* TaGe2 (No. 180), at 20 GPa: r2SCAN+SOC mean density of states in a window of roughly ±0.2 eV centred on EF 0.331 states/eV per atom
* LaWN2 (No. 123): LDA mean density of states in a window of roughly ±0.2 eV centred on EF 0.342 states/eV per atom, mean Fermi speed 6.550 10⁵ m/s
* C54 TiSi2, -1% biaxial strain in the (010) plane: PBEsol mean density of states in a window of roughly ±0.2 eV centred on EF 0.358 states/eV per atom, Drude plasma energy ħω_p averaged over directions 5.174 eV, (ρλ)_avg over directions 12.18 10⁻¹⁶ Ω m², strain energy per atom 4.078 meV atom⁻¹, mean in-plane stress σ∥ (positive = tensile) -4.918 GPa; vs experiment: unstrained TiSi2 (Fddd): plasma energy 4.2 eV (Drude fit to optical constants)
* full-Heusler NbRu2Ga: LDA mean density of states in a window of roughly ±0.2 eV centred on EF 0.076 states/eV per atom
* Sc2PdGa3 (No. 156): r²SCAN mean density of states in a window of roughly ±0.2 eV centred on EF 0.523 states/eV per atom
* Nb4TiMo (No. 164): r2SCAN+SOC mean density of states in a window of roughly ±0.2 eV centred on EF 1.233 states/eV per atom
* CaScGe2 (No. 38): HSE06 mean density of states in a window of roughly ±0.2 eV centred on EF 0.453 states/eV per atom, mean Fermi speed 4.542 10⁵ m/s
* hexagonal Ni3Sn, -1.2% uniaxial strain along [1-100]: HSEsol+SOC mean density of states in a window of roughly ±0.2 eV centred on EF 0.307 states/eV per atom, strain energy per atom 1.335 meV atom⁻¹, uniaxial stress (tension positive) -2.988 GPa
* InGa2BSb4 (No. 160): optB88-vdW mean density of states in a window of roughly ±0.2 eV centred on EF 0.084 states/eV per atom
* PdSe (No. 131): vdW-DF3-opt1 mean density of states in a window of roughly ±0.2 eV centred on EF 0.355 states/eV per atom, mean Fermi speed 2.458 10⁵ m/s
* HfAu2Zn (P4/mmm): OFR2 mean density of states in a window of roughly ±0.2 eV centred on EF 0.604 states/eV per atom, mean Fermi speed 6.075 10⁵ m/s
* PdZn2 (Fm-3m): r2SCAN+SOC mean density of states in a window of roughly ±0.2 eV centred on EF 0.297 states/eV per atom, mean Fermi speed 11.34 10⁵ m/s